Simulation summary

- HgScAu (P-62m): MACE-MPA-0 (machine-learned potential) shear modulus (VRH average) 21.11 GPa, Young's modulus (Voigt–Reuss–Hill average) 58.01 GPa, elastic stiffness constant C11 125.4 GPa, elastic stiffness constant C12 84.06 GPa, elastic stiffness constant C13 62.59 GPa, elastic stiffness constant C33 72.55 GPa
- Ta-W-Co compound Ta5W4Co (P4/mmm): PET-OMat-S (machine-learned potential) (remark: without LO-TO splitting) top zone-centre optical mode 206 1/cm
- magnesium mercury tin phosphide MgHgSn2P4 (I-4): DFT (PBEsol) elastic stiffness constant C13 51.46 GPa, elastic stiffness constant C33 85.84 GPa, elastic stiffness constant C44 38.13 GPa, ν_VRH 0.308, longitudinal wave velocity of the polycrystalline aggregate 4.542 km s⁻¹, transverse acoustic velocity v_T in polycrystalline form 2.394 km s⁻¹
- magnesium scandium aluminum oxide Mg4ScAlO7 (P63/mmc): DFT (PBEsol) m_h* (harmonic average over directions) 1.290 m_0
- Ta2SiGe (Pmc21): AM05 (remark: doubtful: it includes the strain energy of another functional's geometry) formation energy from the elements -0.30 eV per atom
- Mg-Ni-In compound Mg5NiIn (P4/mmm), -1.5% biaxial strain in the (001) plane: PBEsol+DMFT maximum long-time d-shell magnetic moment in the paramagnetic phase 0.000 μB, largest instantaneous d-shell magnetic moment 0.768 μB, mass enhancement factor 1.023
- ZnZr4In5 (P4/mmm), on the lattice of MgZr4In5: HSEsol near-Fermi-level density of states (DOS, window half-width ≈ 0.2 eV) 0.456 states/eV per atom
- Fe-Co-In compound FeCoIn (P3m1): DFT-LDA magnetization M 0.98 μ_B/atom
- Ta-Pt compound TaPt3 (Pm-3m): WC near-Fermi-level density of states (DOS, window half-width ≈ 0.2 eV) 1.283 states/eV per atom, average Fermi velocity 2.544 10⁵ m/s
- K4AuI2Cl (P-1): PBEsol+D3 (remark: doubtful) m_h* (harmonic average over directions) 1.926 m_0
- MnS (P63/mmc): PBEsol+SOC (remark: not the ground state) near-Fermi-level density of states (DOS, window half-width ≈ 0.2 eV) 0.607 states/eV per atom, largest local spin magnetic moment μ_spin 1.976 μB, maximum absolute local orbital moment 0.001 μB, average Fermi velocity 2.858 10⁵ m/s; vs measured: MnS (α, Fm-3m): ordered moment 5 μB (for Mn, low temperature, neutron diffraction)
- Pt-Mn compound Pt3Mn4 (R3): MACE-MPA-0 (machine-learned potential) (remark: not the ground state) average volume per atom 14.6 Å3/atom
- C16H6Cl2N4 (P21/c), at 3 GPa: DSH calculated lowest direct bandgap 3.030 eV
- Co2Cu4Al9 (P-3m1): SevenNet-0 (machine-learned potential) shear modulus (VRH average) 33.77 GPa, Young's modulus (Voigt–Reuss–Hill average) 92.55 GPa, elastic stiffness constant C11 163.6 GPa, elastic stiffness constant C12 106.3 GPa, elastic stiffness constant C13 83.78 GPa, elastic stiffness constant C33 197.1 GPa
- niobium monosulfide (P-6m2), -2% biaxial strain in the (10-10) plane: HSE06 hybrid DFT calculated VBM–CBM gap 0.00 eV
- Hf-In-Bi compound Hf6InBi (Pm-3): v2-sregTM near-Fermi-level density of states (DOS, window half-width ≈ 0.2 eV) 1.164 states/eV per atom
- radium chromium sulfide RaCrS2 (P4/nmm), spins ferromagnetic: HSE03 magnetization M 1.00 μ_B/atom
- Nb-Ir compound Nb5Ir7 (Pmm2), at 12 GPa: mTASK calculated VBM–CBM gap 0.00 eV
- wurtzite InN (P63mc), +1.5% biaxial strain in the (0001) plane: GFN1-xTB (tight binding) lowest Γ-point phonon frequency excluding acoustic modes (imaginary reported as negative) 67.52 1/cm
- PdAuAl2 (P-3m1): DFT-LDA formation energy from the elements -0.55 eV per atom
- titanium molybdenum germanide TiMo2Ge2 (P4/mbm): r2SCAN meta-GGA crystal density 8.264 g cm⁻³, average distance from each atom to its closest neighbor 2.583 Å, lattice parameter along the a axis 6.827 Å, c-axis length 3.319 Å, avg. NN distance at the Mo site (6 neighbors) 2.604 Å
- molybdenum vanadium carbide MoV2C (Cmcm): MACE-MPA-0 (machine-learned potential) lowest Γ-point phonon frequency excluding acoustic modes (imaginary reported as negative) 120.6 1/cm
- aluminum antimonide (F-43m): PET-OMat-S (machine-learned potential) average volume per atom 30.2 Å3/atom; vs measured: volume 28.86 Å³/atom (diffraction)
- niobium cobalt platinum germanide Nb4CoPt3Ge4 (Pm): MACE-MPA-0 (machine-learned potential) average volume per atom 15.6 Å3/atom
- Heusler SnCo2Ti (Fm-3m): DFT (PBEsol) (remark: doubtful) spin polarization P close to the Fermi level 25.69 %
- ZrHfSe3Te (Pm): r2SCAN+rVV10 average volume per atom 27.0 Å3/atom
- C18H10Cl2 (P-1): r2SCAN+D3(BJ)-ATM (remark: doubtful) m_e* 4.51 m_0
- SrRaSTe (R3m), on the lattice of BaSrSTe: MS1 calculated VBM–CBM gap 2.15 eV
- Mo-Ru compound Mo2Ru3 (P3m1), at 4 GPa: r2SCAN meta-GGA near-Fermi-level density of states (DOS, window half-width ≈ 0.2 eV) 0.869 states/eV per atom
- Mo2Sr2CP2 (C2/m), on the lattice of Sr2Mn2CP2: DFT (PBEsol) near-Fermi-level density of states (DOS, window half-width ≈ 0.2 eV) 0.553 states/eV per atom
- MnSrTeO6 (P312): SCAN+rVV10 magnetization M 0.33 μ_B/atom
- La-In-Ga compound La6InGa2 (P-62m): HSE06 hybrid DFT calculated VBM–CBM gap 0.00 eV